| Crystal | Space group | Case | Theory | Remark | Result | experiment |
|---|---|---|---|---|---|---|
| NiCe | Cmcm | - | MGGAC | - | density of states within about 0.2 eV of the Fermi level 2.010 states/eV per atom; mean Fermi velocity 1.716 10⁵ m/s | - |
| Cd₃In₄ | R3̄m | at 4.5 GPa | DFT (r2SCAN) | - | volume 23.0 Å³ per atom | - |
| hafnium triselenide (HfSe₃) | P2₁/m | -3% biaxial strain parallel to (001) | DFT (r2SCAN) | doubtful: the smearing may have much effect on the result | reflectance at 589 nm 33.73 %; refractive index at 589 nm 3.340; extinction coefficient at 589 nm 1.151 | - |
| Co₆VGe | P4/mmm | - | DFT-PBEsol | - | calculated band gap 0.00 eV | - |
| V3MoC4 | Imma | - | GFN1-xTB (tight binding) | - | volume 9.0 Å³ per atom | - |
| FeTi2Ge2 | P4/mbm | - | PBEsol+DMFT | - | largest lasting moment of a d shell in the paramagnet 0.924 μB; largest instantaneous moment of a d shell 1.909 μB; mass enhancement of the quasiparticles 2.077 | - |
| Ga₂AlAg₃S₆ | P31c | +1.6% [112̄0] uniaxial strain | PBEsol+D3 | - | calculated smallest direct gap 1.232 eV | - |
| Ni₃Sr₂ | P3̄m1 | - | SevenNet-l3i5 (machine-learned potential) | without LO-TO splitting | highest zone-center phonon 249 cm⁻¹ | - |
| Sn₄AgAu₂ | R3̄m | - | hybrid DFT (HSE06) | - | lowest optical phonon at the zone centre (negative if imaginary) 30.29 cm⁻¹ | - |
| B20 chromium monosilicide | - | - | PET-OMat-S (machine-learned potential) | - | volume 12.1 Å³ per atom | volume 12.33 Å³/atom (diffraction) |
| C18H12CuS12 | P-1 | - | optB88-vdW | - | density of states within about 0.4 eV of the Fermi level 0.139 states/eV per atom | - |
| Bi₃SbSe₂Te₄ | Pm | (010)-plane biaxial strain: +2%, cell clamped out of plane | GW (G0W0@r²SCAN) | - | calculated band gap 0.72 eV | - |
| P | Pm-3m | - | rVV10 | - | density of states within about 0.2 eV of the Fermi level 0.344 states/eV per atom; mean Fermi velocity 15.17 10⁵ m/s | - |
| In₂Pt₁₂ZrHf | I4/mmm | +4.5% biaxial strain parallel to (110) | PET-MAD-S 1.6 (machine-learned potential) | - | volume 16.9 Å³ per atom | - |
| Cu₃V | Pm3̄m | at the lattice parameters of VIr₃ | WC | - | density of states within about 0.2 eV of the Fermi level 0.652 states/eV per atom; mean Fermi velocity 3.690 10⁵ m/s; spin polarisation near the Fermi level -3.41 %; largest spin moment on one atom 2.141 μB | - |
| FeScC₂ | Amm2 | -0.8% biaxial strain parallel to (001) | DFT (LDA) | - | density of states within about 0.2 eV of the Fermi level 0.619 states/eV per atom; mean Fermi velocity 2.310 10⁵ m/s; spin polarisation near the Fermi level -17.56 %; largest spin moment on one atom 0.544 μB; orbital moment of the most magnetic element 0.017 μB; energy relative to the unstrained cell 1.277 meV/atom | - |
| Cr₃Fe₂O₁₂ | P2₁/c | - | LDA+U | not the ground state; doubtful: the cell isn't fully relaxed | largest spin moment on one atom 4.108 μB | - |
| PtNO₂F₆ | Cmmm | at 4 GPa | r²SCAN+D3(BJ) | - | magnetic moment 0.10 μB per atom | - |
| GaMg₂CuTe₄ | I4̄2m | - | DFT (r2SCAN) | - | formation energy -0.67 eV per atom | - |
| ZrV2N | Cmmm | - | PET-OMAD-S (machine-learned potential) | without LO-TO splitting | highest zone-center phonon 637 cm⁻¹ | - |
| LiLuNiGe | F-43m | - | hybrid DFT (HSE06) | - | formation energy -0.62 eV per atom | - |
| AuGaCl4 | P-1 | - | rev-vdW-DF2 | - | density 4.094 g/cm³; mean distance to the nearest neighbour 2.223 Å; lattice constant a 6.246 Å; lattice constant b 7.141 Å; lattice constant c 7.641 Å; mean distance from the Au site to its 2 nearest neighbours 2.317 Å | - |
| Be₂Hg₂S₃Te | P4mm | - | DFT (r2SCAN) | - | calculated band gap 0.00 eV | - |
| Ag₅Pd₄ | Immm | +3% biaxial strain parallel to (100) | r²SCAN+D3(BJ)-ATM | - | calculated band gap 0.00 eV | - |
| AlFe₂Re | F4̄3m | - | DFT-PBEsol | - | volume 12.2 Å³ per atom | - |
| BiSc₃N | Pm3̄m | - | MS2 | - | density of states within about 0.2 eV of the Fermi level 0.868 states/eV per atom | - |
| CdPb₄S₅ | I4/mmm | - | DFT (r2SCAN) | - | onset of strong absorption (10 per μm) 2.058 eV; reflectance at 589 nm 39.60 %; refractive index at 589 nm 4.325; extinction coefficient at 589 nm 0.536; refractive index at 193 nm 1.089; extinction coefficient at 193 nm 1.726 | - |
| NaBa2O6At | Fm-3m | -1.2% uniaxial strain along [001] | mBJ | - | calculated band gap 2.85 eV | - |
| AuAgLa₂O₄ | P1̄ | -1% [010] uniaxial strain | DFT (r2SCAN) | - | calculated band gap 2.06 eV | - |
| Ta₅CN₄ | R3̄m | at 4.5 GPa | DFT-PBEsol | - | volume 10.5 Å³ per atom | - |
| K₃TeF | Pm3̄m | - | DFT (r2SCAN) | - | volume 29.0 Å³ per atom | - |
| molybdenum(IV) oxide (MoO₂) | R3m | - | MACE-MPA-0+D3(BJ) (machine-learned potential) | - | volume 12.7 Å³ per atom | MoO2 (P21/c): volume 10.83 Å³/atom (diffraction) |